Simulation summary

formula	space group	case	expt.	functional	remark	result
WSeTe	P$\bar{3}$m1, trigonal	nanosheet, 2 layers	-	HSE06@PBE	-	VBM depth below vacuum 5.36 eV
rock salt SrTe(110) surface	-	4.7 Å film	SrTe (Fm-3m): electron affinity = 2.4 eV (temperature dependence of conductivity and thermionic emission)	PBEsol	-	CBM depth below vacuum 2.34 eV
Na$_{3}$YCl$_{6}$(11$\bar{2}$0) surface	R$\bar{3}$, rhombohedral	10.5 Å film	-	HSE06@PBE	-	CBM depth below vacuum 2.12 eV
Pt2SSe2Te	P3m1	neutral Pt vacancy (next to 3 S and 3 Te), 24-atom cell, from the pure elements	-	r²SCAN+D3(BJ)	-	formation energy 3.01 eV
WMoS$_{2}$Te$_{2}$	P$\bar{6}$m2, hexagonal	-	-	rev-vdW-DF2	-	unit-cell parameter a 3.335 Å; lattice parameter c 13.30 Å
Ti$_{2}$AgIn	P4mm, tetragonal	neutral In$_{\mathrm{Ti}}$ center (next to 2 Ag, 4 In and 8 Ti), 32-atom cell	-	LDA	-	average displacement of first-nearest-neighbor atoms away from the defect site 0.038 Å; largest atomic shift in the host crystal 0.101 Å
anatase HfO$_{2}$	-	neutral V$_{\mathrm{O}}$ center, 30-atom cell	-	PBE	-	average displacement of first-nearest-neighbor atoms away from the defect site -0.010 Å; largest atomic shift in the host crystal 0.040 Å
Pd2Ni2GeSi3	Pm	neutral Si vacancy (site 3 of 3), 32-atom cell	-	r²SCAN	-	mean density of states in a window of roughly ±0.4 eV centred on E$_{F}$ 0.258 states/eV per atom
TaSi2	I4/mmm	(101) surface, 9.1 Å film	-	PBEsol	doubtful: it includes the strain energy of another functional's geometry	surface energy 2.34 J/m²
GeBi$_{2}$Te$_{4}$	R3m, rhombohedral	nanosheet, 2 layers	-	r²SCAN	doubtful: the k-points may have missed a band edge, or a crossing of bands	VBM depth below vacuum 4.35 eV
GeSi3	P2/m	(001) surface, 20.3 Å film, hydrogen-capped	-	HSE06@PBE	-	theoretical minimum vertical band gap 1.206 eV
HfTa$_{2}$Ge$_{4}$Si$_{2}$	P2, monoclinic	-	-	PBEsol	-	formation enthalpy -0.46 eV per atom
WC-type TaN(11$\bar{2}$0) surface	-	10.3 Å film	-	PBE	-	mean density of states in a window of roughly ±0.2 eV centred on E$_{F}$ 0.432 states/eV per atom
SnSiO4	P-421m	neutral Sn-on-Si antisite, 24-atom cell, from the pure elements	-	LDA	doubtful: it includes the strain energy of another functional's geometry	formation energy 2.86 eV
AlCu(11$\bar{2}$0) surface	R$\bar{3}$m, rhombohedral	6.9 Å film	-	PBEsol	-	surface energy 1.30 J/m²
TaNbAsP(010) surface	Imm2, orthorhombic	5.1 Å film	-	vdW-DF-cx	-	mean density of states in a window of roughly ±0.2 eV centred on E$_{F}$ 0.973 states/eV per atom